cesium tetrahydridoborate (F-43m)
functional: AFQMC on cohesion (against r²SCAN)
correction by AFQMC to the cohesive energy: 0.00 eV per atom

ε-niobium(III) nitride (P6_3/mmc)
functional: r²SCAN
bulk modulus: 333 GPa
experiment: NbN (hexagonal epsilon-NbN, P63/mmc): bulk modulus = 373.3 GPa (ceramic, 300 K, ultrasonic interferometry)

Ba2ZnN2 (I4/mmm)
functional: r²SCAN
density: 5.43 g/cm³
energy above competing phases: -68 meV/atom
cohesive energy: 3.64 eV/atom

Ni3Fe2O6 (C2/m)
functional: r²SCAN
largest atomic moment: 3.84 μB
magnetisation: 0.43 T
lead of parallel spins over the best other order: -158 meV per magnetic atom

SbAsBr5F3 (P-1)
functional: r²SCAN+D4
density: 3.90 g/cm³

Na4UO5 (I4/m)
functional: GGA-PBE
density: 4.96 g/cm³
energy above competing phases: -55 meV/atom
cohesive energy: 4.95 eV/atom

PrCo2Ni3 (Pmma)
functional: r²SCAN
energy of formation: -0.1 eV per atom

KH2I2 (P-4m2), start: HSE06
functional: GW (G₀W₀@HSE06)
theoretical band gap: 3.0 eV

TlAuSe (Pmma)
functional: mBJ
theoretical excess of the least direct gap over the band gap in mBJ: 0.75 eV

La2Pt2O5 (P4_2/m)
functional: r²SCAN
bulk modulus: 149 GPa

KSc2InS4 (R-3m)
functional: r²SCAN+rVV10
energy of formation: -1.8 eV per atom

MgNiO2 (P2/m)
functional: r²SCAN+U
net moment: 0.0 μB per atom

NiPdPt2O6 (Immm)
functional: r²SCAN+U
volume: 11 Å³ per atom

S3O5F6 (P1)
functional: r²SCAN+D4
energy of formation: -1.6 eV per atom

scheelite-type yttrium vanadate
functional: r²SCAN
volume: 12 Å³ per atom
experiment: YVO4 (I41/amd): volume = 13.28 Å³/atom (diffraction)

Li4SmTl4Pb (P4/m)
functional: r²SCAN
volume: 23 Å³ per atom